First-principles data

crystal	symmetry	theory	volume [A^3/atom]	experimental value
NiLuSrH$_5$	P2$_1$/m	r2SCAN meta-GGA	10.8	-
NiCa$_3$H	Cmcm	r2SCAN meta-GGA	22.5	-
InCdBeAgPo$_4$	I$\bar{4}$	r2SCAN meta-GGA	34.1	-
BiIn7Sb2Te6	C2	r2SCAN meta-GGA	36.5	-
ThBi$_2$PbSi$_3$O$_{12}$	P2$_1$3	r2SCAN meta-GGA	14.8	-
Hf$_2$GeSiTe$_2$	Pccm	r2SCAN meta-GGA	23.4	-
ULi$_4$O$_5$	I4/m	r2SCAN meta-GGA	9.9	-
AuGeSiP$_3$	Cc	r2SCAN+rVV10	19.6	-
MnSi	P4/mmm	r2SCAN meta-GGA	11.1	MnSi (P213): volume = 11.82 Å³/atom (diffraction)
alpha-HgS	P3$_1$21	r2SCAN meta-GGA	25.4	volume = 23.55 Å³/atom (diffraction)
AgSi2AsP2	Cc	r2SCAN meta-GGA	20.1	-
Zr$_2$Be$_2$Ba$_4$NaB$_6$O$_{18}$ICl$_2$	P4$_2$nm	DFT (PBEsol)	14.5	-
MoSm$_6$O$_{12}$	R$\bar{3}$	r2SCAN meta-GGA	14.5	-
perovskite SnBaO$_3$	-	HSE06 hybrid DFT	14.0	volume = 13.87 Å³/atom (diffraction)
GaGe2AsTe6	R3	r2SCAN+rVV10	29.6	-
Ag$_4$Cs$_7$	P$\bar{3}$m1	r2SCAN meta-GGA	83.0	-